r2SCAN run on B4OsW in Pmmn finished: net moment = 0.00 μB/atom
r²SCAN+rVV10 run on BaSiN2 in Cmce finished: bulk modulus = 109 GPa
r²SCAN+U+rVV10 run on Cl6CuFe in P-1 finished: volume = 22.0 Å³/atom
HSE06 run on AgCl4Cs2 in Cmmm finished: calculated least direct gap = 0.69 eV, density = 3.59 g/cm³, energy above competing phases = 25 meV/atom
PBE run on FeLaNi4 in Cmmm finished: largest atomic moment = 2.63 μB, magnetisation = 0.52 T, size of the spin polarisation at Fermi level = 44 %, lead of parallel spins over the best other order = 107 meV per magnetic atom; vs measured: FeLaNi4 (alloy, P6/mmm): ordered moment = 2.11 μB (for Fe, 20 K, neutron powder diffraction)
r2SCAN run on CsAgCl2 in C2/c finished: volume = 32.3 Å³/atom; vs measured: CsAgCl2 (Cmcm): volume = 29.84 Å³/atom (diffraction)
r²SCAN+rVV10 run on Li7NOS in I4mm finished: density = 1.83 g/cm³, energy above competing phases = 65 meV/atom, cohesive energy = 3.38 eV/atom
HSE06 run on LiLuO6Ti2 in R3 finished: calculated least direct gap = 5.40 eV
r²SCAN+rVV10 run on AlMn2O6Rb in C2/m (remark: the magnetic order is undecided) finished: net moment = 0.60 μB/atom
r²SCAN+U run on CsFeGeO4 in C2 finished: calculated band gap = 3.54 eV
r2SCAN run on AlHO5S in C2/c finished: calculated least direct gap = 6.99 eV
r²SCAN+rVV10 run on Ag2CsSe2Tl in P-3m1 finished: net moment = 0.00 μB/atom
r²SCAN+rVV10 run on KLiSc2Se4 in R-3m finished: mass that the first step gives off as Se = 7.0 %
r2SCAN run on Ge4Ni4Zr3 in Immm finished: density = 8.06 g/cm³, energy above competing phases = -11 meV/atom, cohesive energy = 5.41 eV/atom, states at Fermi level = 0.28 per eV per atom
r²SCAN+rVV10 run on F4HfORb2 in P4/mmm finished: energy of formation = -3.53 eV/atom
r²SCAN+rVV10 run on LiNaTe in Pnma finished: density = 3.62 g/cm³, energy above competing phases = -25 meV/atom, cohesive energy = 2.92 eV/atom